| crystal | space group | system | functional | remark | highest optical phonon frequency at Γ [1/cm] | experiment |
|---|---|---|---|---|---|---|
| tetragonal Bi2Ga4SeSn | I-42m, no. 121 | same cell size and shape as Ga4SnSb2Se | r²SCAN | without LO-TO splitting | 230 | - |
| rhombohedral Cd2S3Se2Zn3 | R3m, no. 160 | - | r²SCAN | without LO-TO splitting | 324 | - |
| Hg4ZnS5 | I-4m2 | +1% uniaxial strain along [100] | optPBE-vdW | without LO-TO splitting | 260 | - |
| tetragonal As5Ga7Sb2 | I-4m2, no. 119 | - | GFN1-xTB (tight binding) | without LO-TO splitting | 241 | - |
| Cs2HgTe2 | I4/mmm | - | PBEsol+D3(BJ) | without LO-TO splitting | 214 | - |
| tetragonal Ba4SSe3 | P4/mmm, no. 123 | - | HSE03 | without LO-TO splitting | 194 | - |
| NaZnCl3 | R-3 | - | LDA | without LO-TO splitting | 280 | - |
| K2RhO2F | P-3m1 | - | SOGGA11 | without LO-TO splitting | 462 | - |
| rhombohedral Pb2S3SeSn2 | R-3m, no. 166 | uniaxial strain ∥ [0001]: -1.5% | MACE-MPA-0 (machine-learned potential) | without LO-TO splitting | 240 | - |
| InSb | P4/nmm | - | LDA | without LO-TO splitting | 149 | InSb (zincblende, F-43m): highest zone-centre phonon 179.6 cm⁻¹ (300 K, polarized micro-Raman) |
| cubic In3MgO | Pm-3m, no. 221 | same cell size and shape as MgY3O | PBEsol | without LO-TO splitting | 143 | - |
| tetragonal Pd4S | P-421c, no. 114 | - | r²SCAN | without LO-TO splitting | 313 | - |